When PdAu3 [P-6m2] is calculated with CHGNet 0.3.0 (machine-learned potential), the bulk modulus K is 117 GPa. When Li2Cd2NP [R3m] (applied [0001]–[11-20] shear of +3%) is calculated with MACE-MPA-0 (machine-learned potential), the total energy per atom referenced to zero strain is 1.369 meV per atom and the shear stress is 0.914 GPa. When ordered PtSe0.5Te1.5 [P1] is calculated with WC, the theoretical electronic band gap is 0.00 eV. We ran SCAN on ZrTiSi4 [Amm2] (remark: doubtful: it includes the strain energy of another functional's geometry) and found that its ΔHf is -0.57 eV per atom. When AlInN2 [Pmma] is calculated with SevenNet-l3i5 (machine-learned potential) (remark: doubtful: it includes the strain energy of another functional's geometry), the ΔHf is -0.16 eV per atom. We ran optB88-vdW on CoRu3Si4 [Pm] (remark: doubtful: it includes the strain energy of another functional's geometry) and found that its ΔHf is -0.42 eV per atom. When InF3 [Pm-3m] is calculated with PBE (remark: without LO-TO splitting), the highest optical phonon frequency at Γ is 516 cm⁻¹. We ran r²SCAN on HfAgGa2 [P4/mmm] (ε_biax = +1.5% in the (001) plane) and found that its a-axis length is 4.238 Å, its c is 3.869 Å, its crystal density is 10.17 g/cm3, its mean NN distance is 2.870 Å, its minimum distance from Hf to its nearest neighbors is 2.870 Å and its maximum distance from Hf to its first-shell neighbors is 2.997 Å. We ran MACE-MPA-0 (machine-learned potential) on InBP2 [P3m1] and found that its lowest Γ-point phonon frequency excluding acoustic modes (imaginary reported as negative) is 87.06 cm⁻¹. Experimentally, TiFe2 (P63/mmc) has an ordered moment of 1.4 μB (for Fe, the largest, on the 6h site, at 4 K). When C14 Laves phase TiFe2 is calculated with RPBE, the density of states within about 0.4 eV of the Fermi energy is 1.237 states/eV per atom, the spin polarization near EF is -11.49 % and the highest spin moment of any atom is 1.119 μ_B. When Cd7SnS4Se4 [Cmmm] is calculated with PBEsol, the theoretical electronic band gap is 0.00 eV. We ran SevenNet-0 (machine-learned potential) on CsKH6GeO6 [R3] and found that its volume is 11.5 Å³/atom. When ordered Nb0.5Ta0.5C [P4/mmm] is calculated with PET-MAD-S 1.6 (machine-learned potential), the bulk modulus K is 235 GPa. When a 2D sheet of NiBrI is calculated with PBE, the highest spin moment of any atom is 1.310 μ_B. We ran PET-OMAD-S (machine-learned potential) on ordered Zr0.25Ti0.75Si [Pm] (ε_biax = +3.6% in the (001) plane) and found that its total energy per atom referenced to zero strain is 30.96 meV per atom and its average in-plane stress (σxx + σyy)/2 (tensile > 0) is 8.626 GPa. As measured, RhBi (P63/mmc) has a volume of 20.55 Å³/atom (diffraction). When NiAs-type RhBi [P63/mmc] is calculated with LDA, the volume is 20.2 Å³/atom. When ordered Zr0.25Ti0.75Si0.75Ge0.25 [Pm] (ε_biax = +0.75% in the (010) plane) is calculated with PW91, the theoretical electronic band gap is 0.00 eV. In experiments on unstrained ScN (Fm-3m), the band gap is 0.9 eV. When ScN [P63mc] (at the lattice parameters of InN) is calculated with r2SCAN0, the theoretical electronic band gap is 5.06 eV. When Be2InN2Cl [P-6m2] (on the lattice of Be2YN2Cl) is calculated with HSE06@PBE, the theoretical direct gap Eg,dir is 2.062 eV. We ran r²SCAN on rhombohedral Bi [R-3m] and found that its lowest Γ-point phonon frequency excluding acoustic modes (imaginary reported as negative) is 87.72 cm⁻¹. We ran HSE03 on alpha-GeTe (+2% biaxial strain in (0001), no Poisson relaxation) and found that its theoretical direct gap Eg,dir is 0.739 eV. When K2MnCo2O4 [Cc] is calculated with PBE+U, the volume is 15.4 Å³/atom. When ordered Si0.5Ge0.5O2 [F-43m] is calculated with PBE0, the theoretical direct gap Eg,dir is 6.876 eV. When B2 NiMn [Pm-3m] is calculated with AM05+SOC, the density of states within about 0.2 eV of the Fermi energy is 0.751 states/eV per atom and the highest spin moment of any atom is 3.367 μ_B. When Li2MnNiF7 [Imma] is calculated with PBE+U, the magnetization M is 0.55 μB/atom. We ran PBEsol on V2W3 [C2/m] (+2.4% uniaxial strain along [001]) and found that its maximum distance from V to its first-shell neighbors is 3.098 Å and its average transverse strain is -0.824 %. When CsRbTiBr3I3 [C2] is calculated with PET-OMAD-S (machine-learned potential), the Hill-averaged shear modulus GH is 5.06 GPa and the polycrystalline Young's modulus (Hill) is 13.13 GPa. In the lab, Co2FeSi (Fm-3m) shows an ordered moment of 2.6 μB (L2_1 full Heusler, for Fe, 300 K, XMCD at L2). When Co2FeSi [Fm-3m] is calculated with PBEsol, the mean carrier speed at the Fermi energy is 2.794 10⁵ m/s and the highest spin moment of any atom is 2.753 μ_B. When ordered HgS0.5Se0.5 [R-3m] is calculated with PBE, the lowest Γ-point phonon frequency excluding acoustic modes (imaginary reported as negative) is -109.7 cm⁻¹. We ran PBEsol on MnCoNi2 [Pmmm] (-0.8% biaxial strain in the (001) plane) (remark: not the ground state) and found that its maximum distance from Ni to its first-shell neighbors is 2.535 Å and its strain perpendicular to the (001) plane is 0.423 %. We ran PBE+D3(BJ) on ZrPt3Se8 [P2/m] (+1.6% biaxial strain in the (001) plane) and found that its maximum distance from Zr to its first-shell neighbors is 2.702 Å and its strain perpendicular to the (001) plane is -2.270 %. We ran rVV10 on a sheet of BiSbSeTe2 (+2% biaxial strain in its plane) (remark: doubtful) and found that its E_vac − E_VBM is 5.55 eV.